First-principles data

CsCl-type CsBr [Pm-3m] | PET-OMAD-S (machine-learned potential) (remark: without LO-TO splitting) | top zone-centre optical mode 67 1/cm [experiment: highest zone-centre phonon = 76.39 cm⁻¹ (measured phonon dispersion)]
B2 LuZn [Pm-3m] | AM05 | average DOS within approximately ±0.2 eV of the Fermi level 0.839 states/eV per atom | average Fermi velocity 4.057 10⁵ m/s
ScYAsTe [R3m, #160] | r2SCAN | in-plane ρλ product 17.25 10⁻¹⁶ Ω m² | ρλ product along [001] 71.56 10⁻¹⁶ Ω m²
In3Pd2 [P-3m1, #164], uniaxial strain ε = +2.4% along [0001] | r2SCAN | volume 20.2 Å³ per atom